DFT results

GaNiCoAs (Pmn21); r2SCAN meta-GGA; formation energy: -0.24 eV/atom
MnCo2Si (P4/mmm); r2SCAN meta-GGA; formation energy: -0.41 eV/atom; vs expt.: MnCo2Si (Fm-3m): formation enthalpy = -169 kJ/mol (at 298 K, by direct synthesis calorimetry)
MnPO4 (C2/c); r²SCAN+U; formation energy: -2.34 eV/atom
WNbSrTe5 (P1); r2SCAN meta-GGA; formation energy: -0.72 eV/atom
InVO3 (Pnma); r²SCAN+U; formation energy: -2.17 eV/atom
HgAuSrNaAs2 (Pmma); DFT (PBEsol); formation energy: -0.56 eV/atom
Al3Ti5Ba (P21/m); r2SCAN meta-GGA; formation energy: -0.17 eV/atom
FeZnBi2Te5 (C2/m); r²SCAN+rVV10; formation energy: -0.14 eV/atom
NiSi (Pmmn); r2SCAN meta-GGA; formation energy: -0.41 eV/atom; vs expt.: NiSi (Pnma): formation enthalpy = -86.3 kJ/mol, or -0.447 eV/atom
AgAuRu2Se5 (Pca21); r²SCAN+rVV10; formation energy: -0.33 eV/atom
AgTiNbO5 (I4/mmm); r2SCAN meta-GGA; formation energy: -2.42 eV/atom
Co8Ga (I4/mmm); r2SCAN meta-GGA; formation energy: -0.02 eV/atom